When monoclinic In<sub>2</sub>Cu<sub>2</sub>STe<sub>3</sub> (C2, monoclinic) is calculated with DFT-PBE, the cell volume per atom is 29 Å³ per atom.

When hexagonal SrBa<sub>3</sub>H<sub>6</sub>N<sub>2</sub>Se<sub>12</sub> (P-6, hexagonal) is calculated with DFT-PBE, the cell volume per atom is 24 Å³ per atom.

When cubic Cd<sub>3</sub>Na<sub>2</sub>S<sub>4</sub> (P-43m, cubic) is calculated with PET-OMAD-S (machine-learned potential), the cell volume per atom is 25 Å³ per atom.

We ran DFT-PBEsol on ilmenite-type SnZnO<sub>3</sub> and found that its cell volume per atom is 11 Å³ per atom.

Measurements on IrNbSi (Pnma) find a volume of 14.76 Å³/atom (diffraction). When orthorhombic IrNbSi (Pnma, orthorhombic) is calculated with PET-OMAD-S (machine-learned potential), the cell volume per atom is 15 Å³ per atom.

We ran DFT-PBE on rhombohedral CuAgBr<sub>2</sub> (R3m, rhombohedral) and found that its cell volume per atom is 27 Å³ per atom.

When orthorhombic SnCs<sub>2</sub>GeBr<sub>4</sub>Cl<sub>2</sub> (Pmmm, orthorhombic) is calculated with DFT-PBEsol, the cell volume per atom is 34 Å³ per atom.

When tetragonal Al<sub>4</sub>CoNi (I422, tetragonal) is calculated with MACE-MPA-0 (machine-learned potential), the cell volume per atom is 14 Å³ per atom.

When monoclinic Al<sub>2</sub>ScN<sub>3</sub> (Cm, monoclinic) is calculated with DFT (LDA), the cell volume per atom is 11 Å³ per atom.

We ran DFT-PBE on Co2HfSi2 (I4/mmm) and found that its cell volume per atom is 13 Å³ per atom.

We ran DFT-r2SCAN on InGaPSb (Pmc21) and found that its cell volume per atom is 27 Å³ per atom.

When rhombohedral InLiRb<sub>2</sub>Cl<sub>6</sub> (R-3m, rhombohedral) is calculated with SevenNet-0 (machine-learned potential), the cell volume per atom is 28 Å³ per atom.